{"compound": "wurtzite GaAs", "space_group": "P63mc", "expt.": "GaAs (F-43m): shear modulus 46.6 GPa, Young's modulus 116 GPa", "method": "GFN1-xTB (tight binding)", "shear modulus (Hill average) [GPa]": 28.91, "Young's modulus (Hill average) [GPa]": 73.67, "elastic constant C11 [GPa]": 96.61, "elastic constant C12 [GPa]": 36.65, "elastic constant C13 [GPa]": 26.46, "elastic constant C33 [GPa]": 117.3}
{"compound": "Si₄Ti₃W", "space_group": "Pmmm", "method": "MACE-MPA-0 (machine-learned potential)", "shear modulus (Hill average) [GPa]": 55.05, "Young's modulus (Hill average) [GPa]": 149.2}